crystal & symmetry & case & method & remark & result & lab value \\
\hline
Ca2Cu3 & - & (10-10) film, about 11 Å thick, with Li for the outermost Ca & r²SCAN & doubtful & average DOS within approximately ±0.2 eV of the Fermi level 0.595 states/eV per atom & - \\
wurtzite GaAs & - & - & HSE06 & - & lattice parameter a 4.005 angstrom; lattice constant c 6.600 angstrom & a = 3.989, c = 6.564 Å (powder) \\
Sc4GeS3 & - & film, in (100) orientation,, film thickness ~8 Å & GGA-PBEsol & - & lattice parameter a 5.227 angstrom; cell parameter along the b axis 10.46 angstrom; mean distance to the closest neighbouring atom 2.542 angstrom; distance between the outermost atomic planes 5.669 angstrom & - \\
rock-salt CrN & Fm-3m & silicon incorporated on the chromium sublattice (Si_Cr), 1 of 16 replaced & LDA & not the ground state; doubtful & net spin magnetisation per cell 21.97 Bohr magnetons & - \\
TaMo3S4Te4 & Pm & neutral antisite molybdenum on the tellurium sublattice (Mo_Te) (site 2 of 4), supercell size: 24 atoms & r2SCAN+rVV10 & - & average displacement of first-nearest-neighbor atoms away from the defect site -0.140 angstrom; largest displacement of a host atom 0.148 angstrom & - \\
Li2ZnSiS2Te2 & C2 & - & GGA-PBEsol & - & V/N 23 Å3/atom & - \\
Pb5Se2Te3 & Immm & (100) surface, 4.4 Å thin film & HSE06 & doubtful: the cells may differ in a second way, such as a distortion that only some of them made, so their differences needn't come from the stated change & theoretical E_g^dir 1.615 eV & - \\
Ag2HgGeSe4 & I-42m & (100) surface, 11.8 Å thin film & HSE06 & - & theoretical E_g^dir 1.605 eV & - \\
Ca3Pd2Au & P4/mmm & (110) surface, 7.4 Å thin film & HSE12 & - & electron work function 3.1 eV & - \\
Pt7Ag6 & R-3m & - & EAM (force field) & - & isotropic shear modulus μ (Hill approximation) 33.22 GPa; VRH-averaged elastic modulus E 93.03 GPa; elastic stiffness c11 208.3 GPa; elastic stiffness c12 138.5 GPa; elastic stiffness c13 124.2 GPa; elastic stiffness c33 211.3 GPa & - \\
RuRh3 & I4/mmm & - & r²SCAN & - & ΔE_f 0.0 eV/atom & - \\
MgIr8 & - & film, in (110) orientation,, ~12 Å thick ({100} of the parent cubic lattice), outermost Ir replaced by Co & HSE06 & doubtful & electron work function 3.4 eV & - \\
SrInB2O6 & R-3 & - & HISS & - & average DOS within approximately ±0.4 eV of the Fermi level 0.366 states/eV per atom & - \\
stannite-type Cu2ZnGeS4 & - & iron incorporated on the copper sublattice (Fe_Cu), 1 of 10 replaced & r²SCAN & - & ΔE_sub 0.6 eV & - \\
Sn3SiGe & Imma & - & r²SCAN & - & bulk modulus B 54 GPa & - \\
RhCu4Ag4 & I4/mmm & - & r2SCAN+SOC & doubtful: it includes the strain energy of another functional's geometry & mixing energy relative to RhCu8 and RhAg8 in the I4/mmm structure 112.0 meV/atom & - \\
GdB4 & P4/mbm & - & r²SCAN & - & average DOS within approximately ±0.4 eV of the Fermi level 0.125 states/eV per atom; near-E_F spin polarization -15.53 %; largest atomic spin magnetic moment 6.996 Bohr magnetons & ordered moment 7.14 μB (single crystal, for Gd, low temperature, 11B-enriched, spherical neutron polarimetry) \\
Ir4PtCu & Amm2 & - & r²SCAN & - & V/N 14 Å3/atom & - \\
ZrNbSe4 & P2/m & isolated sheet, 1-layer & HISS+SOC & - & average DOS within approximately ±0.2 eV of the Fermi level 0.355 states/eV per atom & - \\
GeSi7C7Sn & P3m1 & - & HSE06 & - & average DOS within approximately ±0.4 eV of the Fermi level 0.108 states/eV per atom & - \\
Cs2CaCl2I2 & I4/mmm & (100) surface, 5.4 Å thin film & GGA-PBEsol & - & surface energy per unit area 0.2 J/m2 & - \\
Sc3Ni3LiZn2Al3 & Imm2 & - & vdW-DF2 & - & ΔE_f -0.5 eV/atom & - \\
ZrTaAu8 & Cmmm & - & GGA-PBEsol & doubtful: it relaxed to a cell whose proportions differ from the given one's by over 8% & V/N 17 Å3/atom & - \\
cubic BAs & F$\bar{4}$3m, cubic & Cu-for-B substitution, 1 out of 27 & PBEsol+D3(BJ) & doubtful: it includes the strain energy of another functional's geometry & ΔE_sub 2.2 eV & - \\